Compound & Space group & System & Method & Remark & Result & experimental value \\
\hline
MgCr2O4 & Cmcm & - & DFT-PBE & - & calculated minimum vertical gap between the valence and conduction bands 1.55 eV & MgCr2O4 (Fd-3m): band gap = 3.1 eV (nanostructure) \\
cobalt triphosphide skutterudite & - & - & BEEF-vdW & - & formation energy -0.4 eV atom⁻¹ & formation enthalpy = -65 kcal/mol (298 K) \\
La2Ti2O7 & P21 & - & DFT (r2SCAN) & - & static ε_r 62 & static permittivity = 46 (perovskite layer, ceramic, 298 K, textured, free (unclamped)) \\
In4Te3 & Pnnm & on the r2SCAN+rVV10 structure & GLLB-SC & - & calculated bandgap energy 0.4 eV & band gap = 0.48 eV \\
β-sodium ferrite & - & - & r2SCAN+D3 & - & formation energy -1.8 eV atom⁻¹ & formation enthalpy = -698.3 kJ/mol (orthorhombic, 298 K) \\
zircon-type cerium orthovanadate & - & - & BEEF-vdW & in its own antiferromagnetic order & total magnetic moment per atom 0.0 Bohr magnetons per atom & - \\
BaCrO4 & Pnma & - & DFT-PBE & - & formation energy -2.4 eV atom⁻¹ & formation enthalpy = -1446 kJ/mol, or -2.498 eV per atom \\
Fe2P-type Pt2Ge & - & - & r2SCAN+D4 & - & formation energy -0.4 eV atom⁻¹ & - \\